Li$_7$RuBi (P3m1) by GGA-PBEsol => calculated E$_g$ 0.00 eV
Ca$_3$SbAs (Pnma) by HSE => calculated E$_g$ 1.66 eV
BiAlTeO$_6$ (P312) by DD-RSH-CAM with spin-orbit coupling => calculated E$_g$ 4.16 eV
MgRe$_2$N$_4$ (Cmm2) by HSE => calculated E$_g$ 0.98 eV
CdTiO$_3$ (P6$_3$/mmc) by HSEsol => calculated E$_g$ 2.17 eV; vs expt.: CdTiO3 (phase not stated): band gap 2.8 eV
CdBeS$_2$ (P4$_1$2$_1$2) by HSE => calculated E$_g$ 3.57 eV
RbCu(SH)2 (C2) by HSE => calculated E$_g$ 3.76 eV
Si$_{15}$O$_8$N$_{14}$ (Pc) by r²SCAN => calculated E$_g$ 4.17 eV
LiTeOF5 (P1) by r²SCAN => calculated E$_g$ 3.54 eV
MgZrNi$_4$ (F$\bar{4}$3m) by r²SCAN => calculated E$_g$ 0.00 eV
B4 MgS by HSE => calculated E$_g$ 4.57 eV
pentlandite Co$_9$S$_8$ by r2SCAN+rVV10 => calculated E$_g$ 0.00 eV; vs expt.: band gap 0 eV (metallic, no gap)
GdScO$_2$ (R$\bar{3}$m) by HSE => calculated E$_g$ 0.59 eV
MnFeCo (P2$_1$/m) by r²SCAN => calculated E$_g$ 0.00 eV
Ba$_4$GeTe$_2$ (Pbam) by HSE => calculated E$_g$ 0.65 eV
SiC (P$\bar{3}$m1) by DD-r2SCANH => calculated E$_g$ 2.75 eV; vs expt.: SiC (phase not stated): band gap 3.0 eV (298 K)
NaBiS2 (Fdd2) by HSE06 with spin-orbit coupling => calculated E$_g$ 1.09 eV; vs expt.: NaBiS2 (alloy, Fm-3m): band gap 1.4 eV (nanostructure, optical absorption)
CuSbN$_2$F$_6$ (Pnma) by HSE => calculated E$_g$ 3.76 eV
Bi2Ge2S5 (P-3m1) by HSE => calculated E$_g$ 1.06 eV
K2Ba5Mg4Mn8As12 (I4/mmm) by HSE => calculated E$_g$ 1.03 eV
MgRu$_3$Os$_3$Al$_2$Si$_7$ (P$\bar{1}$) by HSE => calculated E$_g$ 0.83 eV
BaYScO4 (Pnma) by HSE => calculated E$_g$ 4.66 eV
RbMgBi (P4/nmm) by HSE06 with spin-orbit coupling => calculated E$_g$ 0.25 eV
CaZnAsF (P4/nmm) by HSE => calculated E$_g$ 1.94 eV
Li$_2$Ba$_3$(O$_2$)$_4$ (C2/c) by HSE => calculated E$_g$ 4.08 eV
Tl$_2$ZnO$_2$ (C2/c) by r²SCAN => calculated E$_g$ 0.57 eV
NbVO$_5$ (Pnma) by evGW0 => calculated E$_g$ 3.84 eV
Be3AlPON4 (P21) by HSE => calculated E$_g$ 7.12 eV
CaAg$_3$Nb$_{11}$O$_{30}$ (R3) by HSE => calculated E$_g$ 2.74 eV
ThSi$_2$N$_4$ (Pnma) by r²SCAN => calculated E$_g$ 1.17 eV
NbSe3Br (P-1) by r2SCAN+rVV10 => calculated E$_g$ 0.50 eV
TlAsO$_2$ (Pbcm) by r2SCAN+rVV10 => calculated E$_g$ 2.56 eV